DFT results

1. Pt2LiAg3H4 (space group C2): PBEsol volume per atom 11 Å^3/atom
2. altaite (PbTe), (110) slab, 4.6 Å thick film: PBE surface formation energy 0.2 J/m2
3. CSi5 (space group C2/m), boron incorporated on the silicon sublattice (site 1 of 3), 2.5% B doping: PBE a 6.179 Å, unit-cell parameter b 10.87 Å, c-axis lattice parameter 6.143 Å, average distance from the dopant site to its nearest neighbor 1.769 Å, volumetric strain based on volume per atom -1.843 %
4. Pt3Fe (space group P4/mmm), neutral iron-site vacancy, Pt-rich limit, 32-atom supercell: SevenNet-0 (machine-learned potential) formation energy 0.6 eV
5. zinc-blende GaP (space group F-43m), (110) surface, 11.7 Å film: PET-OMat-S+D3(BJ) (machine-learned potential) surface formation energy 1.0 J/m2 [expt.: surface energy = 1.5 J/m² (single crystal, (110) face, indentation bend fracture)]
6. Nb3B2 (space group P4/mbm), (100) slab, 6.2 Å thick film: LDA (remark: doubtful: it includes the strain energy of another functional's geometry) surface formation energy 3.6 J/m2
7. Sb2Te3 (space group R-3m): PET-MAD-S 1.6+D3(BJ) (machine-learned potential) volume per atom 33 Å^3/atom [expt.: volume = 31.97 Å³/atom (302 K, diffraction)]
8. CaHgBi (space group F-43m), neutral Bi vacancy, 24-atom cell: PBEsol mean radial displacement of the defect's first coordination shell (positive outward) -0.585 Å, maximum atomic displacement in the host lattice 0.585 Å
9. Sc3In2GaN6 (space group C2/m), (010) slab, 14.4 Å thick film: r2SCAN electron affinity χ 3.2 eV
10. ordered CdS0.25Se0.75 (space group Cm), arsenic incorporated on the selenium sublattice (site 1 of 3), 1 out of 12: PBEsol (remark: doubtful: the moment doesn't fit the electron count, so bands are partly filled on this k-mesh) net spin magnetisation per cell 0.556 Bohr magnetons, largest on-site spin moment 0.136 Bohr magnetons
11. sphalerite (ZnS), chlorine incorporated on the sulfur sublattice, 1 out of 16: PBEsol+D3 ΔE_sub 2.1 eV
12. In2PAs (space group R3m), (11-20) surface, 10.6 Å film: PBE+D3(BJ) VBM depth below vacuum 4.9 eV
13. C (space group Fd-3m), (111) surface, 12.3 Å film, hydrogen-capped: PBE (remark: doubtful) calculated lowest direct bandgap 5.027 eV [expt.: bulk C (diamond, Fd-3m): smallest direct gap = 7.3 eV]
14. Pb2SnS2Se (space group P3m1), neutral interstitial lead, 24-atom supercell, referenced to the pure elements: PET-OMAD-S (machine-learned potential) formation energy 2.8 eV
15. YSc2N3 (space group P2/m), neutral N vacancy (site 3 of 4), 24-atom cell: PBEsol calculated HOMO-LUMO energy gap ΔEHL 0.000 eV
16. ordered HfSi0.5Ge0.5O4 (space group Fmm2): PBEsol (remark: doubtful) directionally averaged hole effective mass (harmonic mean) 2.027 m_0
17. MgInAlO4 (space group R3m), neutral oxygen-site vacancy (next to 3 Al), 28-atom supercell, referenced to the pure elements: LDA (remark: doubtful: it includes the strain energy of another functional's geometry) formation energy 6.7 eV
18. Rb2BrI (space group P4/mmm), S substituting for I, 1 in 8: HSE03 calculated largest gap near EF 2.921 eV, calculated HOMO-LUMO energy gap ΔEHL 1.592 eV, net spin magnetisation per cell 1 Bohr magnetons, largest on-site spin moment 0.507 Bohr magnetons
19. ordered PtS1.5Te0.5 (space group P3m1), chlorine incorporated on the sulfur sublattice (site 2 of 3), 1 out of 12: MS2 density of electronic states g(E) within roughly 0.4 eV on either side of the Fermi level 0.241 states/eV per atom
20. Ag5PS4 (space group Cmc21): PBEsol directionally averaged hole effective mass (harmonic mean) 0.717 m_0
21. AlCu (space group R-3m), (11-20) surface, 8.2 Å film: EAM (force field) surface formation energy 1.4 J/m2
22. Te2TiO6 (space group P21/c): SevenNet-0 (machine-learned potential) θD from elastic constants 217.3 K
23. ordered Sn0.25Ge0.5Si0.25O2 (space group P2/m): HSE06@PBE calculated Eg 3.6 eV
24. ordered Mg0.4Hg0.2Zn0.4Te (space group R3m), (11-20) slab, 6.8 Å thick film: PBE average nearest-neighbor distance 2.710 Å, film thickness measured between the outermost atomic centers 5.205 Å, shortest interatomic distance d_min 2.614 Å